YLa2Si2 (space group P4/mbm, #127) / r2SCAN / volume 27.6 Å³/atom
Ga3CuPt4Ba2 (space group P-4m2, #115) / r2SCAN / volume 20.6 Å³/atom
SrKRbH4 (space group I4mm, #107) / r2SCAN+rVV10 / volume 23.0 Å³/atom
HgMg2LiF8 (space group Cmmm, #65) / r2SCAN / volume 12.2 Å³/atom
AgCoIrO6 (space group P-31c) / r2SCAN+U / volume 10.9 Å³/atom
Sr2AgGaN (space group P21/m) / r2SCAN / volume 24.2 Å³/atom
Li3Rb3As2 (space group R-3m, #166) / r2SCAN+rVV10 / volume 30.4 Å³/atom
tetragonal CrSrO3 / r2SCAN+U / volume 11.1 Å³/atom
C4H10N2O (space group P21/c, #14) / r2SCAN+rVV10 / volume 7.6 Å³/atom; vs expt.: volume = 8.20 Å³/atom (150 K, diffraction)
PuInCsSe3 (space group P21/m, #11) / r2SCAN+rVV10 / volume 34.1 Å³/atom
YMgPt4Si2 (space group Amm2) / r2SCAN / volume 16.5 Å³/atom
VAlF5 (space group Immm, #71) / r2SCAN+U / volume 11.9 Å³/atom
RhIr7 (space group Fm-3m) / r2SCAN / volume 14.2 Å³/atom
ZnAu3Sc2 (space group P-3m1, #164) / r2SCAN / volume 18.1 Å³/atom
GaSc2YN (space group P4/mmm, #123) / r2SCAN / volume 18.2 Å³/atom
CaSr2BaTe4 (space group P2/m, #10) / r2SCAN+rVV10 / volume 37.4 Å³/atom
K3ErY2O6 (space group C2/m) / r2SCAN / volume 15.9 Å³/atom
InHgI (space group P3m1, #156) / r2SCAN+rVV10 / volume 34.4 Å³/atom
Al4Sc5 (space group P63/mcm, #193) / r2SCAN / volume 20.4 Å³/atom
ScCs3Sb2 (space group Ibam, #72) / r2SCAN+rVV10 / volume 46.5 Å³/atom
AlHf4C2Se (space group P-6m2, #187) / r2SCAN / volume 16.2 Å³/atom
C11H8Br3HgN3O (space group C2/m, #12) / r2SCAN+rVV10 / volume 13.1 Å³/atom
PuAgKBr6 (space group P-31c, #163) / r2SCAN+rVV10 / volume 34.4 Å³/atom
Cr2YLiO8 (space group I-4m2, #119) / r2SCAN / volume 12.7 Å³/atom
Rh12NiMn3 (space group P4/mmm, #123) / r2SCAN / volume 13.6 Å³/atom
Al3ScGe3 (space group R-3, #148) / r2SCAN / volume 20.4 Å³/atom
NbZr (space group P4/nmm, #129) / r2SCAN / volume 20.6 Å³/atom
Ga2IrLi (space group Fm-3m, #225) / r2SCAN / volume 13.7 Å³/atom; vs expt.: volume = 13.53 Å³/atom (diffraction)
Bi2ZnCaNa2 (space group Pmc21, #26) / r2SCAN+rVV10 / volume 27.5 Å³/atom
MoSrBa2O6 (space group P21/c, #14) / r2SCAN / volume 15.8 Å³/atom
RbCdI3·H2O (space group Cc, #9) / r2SCAN+rVV10 / volume 29.4 Å³/atom
Mo9O25 (space group Pc, #7) / r2SCAN+U / volume 15.3 Å³/atom